Calculated properties

BiNaCs2F6 in Fm-3m, #225, cell parameters taken from Cs2CuBiF6 | HSE | calculated lowest direct bandgap: 6.769 eV
GeTi$_{3}$O$_{8}$ in No. 149, uniaxially strained by -4.5% along [0001] | HSE | calculated band gap: 5.26 eV
C49 titanium disilicide, uniaxially strained by +0.75% along [010] | GGA-PBEsol | unit-cell edge length a: 3.512 Å | lattice constant b: 13.45 Å | length of lattice vector c: 3.553 Å | mass per unit volume: 4.118 g cm⁻³ | average nearest-neighbour interatomic distance: 2.485 Å | shortest Si nearest-neighbour distance: 2.393 Å [experimental value: TiSi2 (Cmcm): a = 3.55, b = 13.49, c = 3.55 Å (film, X-ray diffraction, on the paper's own axes); unstrained TiSi2 (C49, Cmcm): density = 3.9 g/cm³]
Li2PdPbO4 in I-4m2 | SevenNet-0 (machine-learned potential) (remark: without LO-TO splitting) | highest phonon wavenumber at q = 0 (without LO–TO splitting): 378 cm⁻¹
Ga4InN5 in R-3m | HSEsol | calculated band gap: 1.63 eV [experimental value: Ga4InN5 (alloy, P63mc): band gap = 2.58 eV (film, 51 nm, band-edge photoluminescence peak)]
AlCu in No. 187 | PET-MAD-S 1.6 (machine-learned potential) | average volume per atom: 13.3 Å³ per atom [experimental value: AlCu (C2/m): volume = 14.03 Å³/atom (diffraction)]
CdBeSeTe in No. 156 | GGA-PBE | heat of formation: -0.35 eV per atom
GeSiO4 in P63, at 12 GPa | PBE0@PBE | calculated lowest direct bandgap: 7.371 eV
cubic gallium(III) phosphide | GGA-PBE (remark: without LO-TO splitting) | highest phonon wavenumber at q = 0 (without LO–TO splitting): 345 cm⁻¹ [experimental value: highest zone-centre phonon = 367.3 cm⁻¹ (zinc blende, 300 K, Raman scattering)]
Be$_{2}$ScN$_{2}$Cl in No. 187 | GGA-PBE | calculated band gap: 0.24 eV
D022 tantalum trialuminide in No. 139 | r²SCAN | mean density of states in a window of roughly ±0.2 eV centred on E$_{F}$: 0.134 states/eV per atom | Hill shear modulus: 115.9 GPa | polycrystalline Young's modulus (Hill): 274.1 GPa | C$_{11}$: 271.6 GPa | C$_{12}$: 103.1 GPa | C$_{13}$: 60.36 GPa
VNbO$_{4}$ in No. 113, ↑↓↑↓ spin stacking of (100) planes | r²SCAN | largest local spin magnetic moment μ$_{spin}$: 1.658 μ_B
HfSnS$_{4}$ in No. 164, biaxially strained by +2.4% in the (0001) plane, cell otherwise fixed | PBE+D3(BJ) | strain energy E$_{s}$: 12.50 meV atom⁻¹ | mean in-plane stress σ$_{∥}$ (positive = tensile): 3.580 GPa
Na$_{5}$LiSe$_{6}$ in No. 189, under 6 GPa pressure | GGA-PBEsol | unit-cell edge length a: 7.391 Å | length of lattice vector c: 5.255 Å | mass per unit volume: 3.979 g cm⁻³ | average nearest-neighbour interatomic distance: 2.639 Å | shortest Se nearest-neighbour distance: 2.485 Å | maximum first-shell bond length around selenium: 2.849 Å
RuNi$_{3}$Si$_{4}$ in No. 6 | SevenNet-l3i5 (machine-learned potential) | Hill shear modulus: 54.75 GPa | polycrystalline Young's modulus (Hill): 148.8 GPa | Poisson's ratio (Hill): 0.359 | isotropic aggregate V$_{P}$: 6.246 km s⁻¹ | isotropic aggregate V$_{S}$: 2.929 km s⁻¹ | elastic-constant Debye temperature T$_{D}$: 421.1 K
CdZnTe$_{2}$ in No. 160, under 0.5 GPa pressure | PET-OMat-S (machine-learned potential) | lowest optical phonon frequency at Γ (imaginary shown as negative): 31.94 cm⁻¹
rutile HfO2 in P42/mnm | GGA-PBEsol | calculated lowest direct bandgap: 3.886 eV [experimental value: HfO2 (monoclinic, P21/c): smallest direct gap = 5.61 eV (powder, 300 K, diffuse reflectance)]
Fe$_{5}$Co$_{3}$Pt$_{2}$ in No. 123, under biaxial strain of -3% in the (001) plane | LDA | net magnetization: 1.82 μB per atom
BaSrZr$_{2}$O$_{6}$ in No. 225 | GGA-PBEsol | Hill shear modulus: 96.67 GPa | polycrystalline Young's modulus (Hill): 242.4 GPa | C$_{11}$: 334.2 GPa | C$_{12}$: 79.12 GPa | C$_{44}$: 80.21 GPa
rutile-type tungsten dioxide | r²SCAN | average volume per atom: 11.1 Å³ per atom [experimental value: WO2 (P21/c): volume = 11.09 Å³/atom (diffraction)]
Mg$_{2}$HfZrO$_{6}$ in No. 123 | HSE06@PBE | calculated lowest direct bandgap: 2.594 eV
TbV4Fe8 in I4/mmm | GGA-PBE | unit-cell edge length a: 8.472 Å | length of lattice vector c: 4.713 Å
neodymium cuprate in No. 139, uniaxially strained by +4.5% along [100] | GGA-PBEsol | mean density of states in a window of roughly ±0.2 eV centred on E$_{F}$: 1.636 states/eV per atom | spin polarization near the Fermi level: 95.22 % | largest local spin magnetic moment μ$_{spin}$: 2.721 μ_B | strain energy E$_{s}$: 14.03 meV atom⁻¹ | σ (uniaxial, tension positive): 7.760 GPa [experimental value: Nd2CuO4 (I4/mmm): ordered moment = 1.3 μB (for Nd, roughly, at 0.4 K, by neutron scattering, on a single crystal)]
bismuth trichloride, isolated sheet | HSE06@PBE | calculated lowest direct bandgap: 4.347 eV